Calculated properties

* hexagonal molybdenum phosphide, at 8 GPa: PET-OMAD-S (machine-learned potential) incompressibility 256 GPa; vs experiment: MoP (WC-type hexagonal, P-6m2): bulk modulus 213 GPa (powder, 300 K, high-pressure synchrotron XRD)